Simulation summary

* fluorite-type NiSi2: TPSS calculated band-gap energy 0.00 eV
* tetragonal CeGa2Pd2 (space group #129): GGA-PBEsol unit-cell parameter a 4.194 Å, c-axis length 10.45 Å, crystal density 8.895 g cm⁻³, average nearest-neighbor distance ⟨d_NN⟩ 2.623 Å, shortest bond length from Pd to its first coordination sphere 2.453 Å, distance from palladium to the furthest atom in its first coordination sphere 2.526 Å; vs experimental value: a = 4.425, c = 9.845 Å (polycrystal, 295 K, powder XRD)
* tetragonal Ca2O6TiZr (space group #123): r²SCAN (remark: doubtful) electron band mass 0.72 m_e
* tetragonal AgHfTi (space group #107), +1% biaxial strain in the (100) plane, other dimensions held: GGA-PBEsol density of states within about 0.2 eV of the Fermi energy 0.517 states/eV per atom, mean carrier speed at the Fermi energy 3.950 10⁵ m/s, total energy per atom referenced to zero strain 2.817 meV atom⁻¹, avg. in-plane stress (+ = tension) 2.709 GPa
* monoclinic AlBNSb (space group #8), -2.25% uniaxial strain along [010]: r²SCAN unit-cell parameter a 16.82 Å, lattice parameter b 3.050 Å, c-axis length 4.901 Å, crystal density 4.600 g cm⁻³, average nearest-neighbor distance ⟨d_NN⟩ 1.863 Å, shortest bond length from Sb to its first coordination sphere 2.247 Å
* rhombohedral CGeSn2 (space group #160), +1.5% biaxial strain in the (0001) plane: revPBE (remark: doubtful) mean carrier speed at the Fermi energy 4.211 10⁵ m/s
* orthorhombic InO4Ta (space group #65), +2% biaxial strain in the (100) plane: GW (G₀W₀@PBE) calculated minimum vertical band gap 3.703 eV
* tetragonal BaO6SrTiZr (space group #85): GGA-PBEsol electron band mass 0.61 m_e
* fcc Cu: r²SCAN density of states within about 0.2 eV of the Fermi energy 0.276 states/eV per atom, mean carrier speed at the Fermi energy 11.79 10⁵ m/s
* tetragonal CdHgTe2 (space group #115): rev-vdW-DF2 volume per atom 36.5 A^3/atom
* VAsO5 (space group P-1), +1% biaxial strain in the (001) plane: GLLB-SC (remark: doubtful) electron band mass 6.60 m_e
* zincblende CoN, -1.2% uniaxial strain along [111]: GGA-PBE frequency of the lowest Γ-point optical mode (negative values denote imaginary frequencies) 608.7 cm-1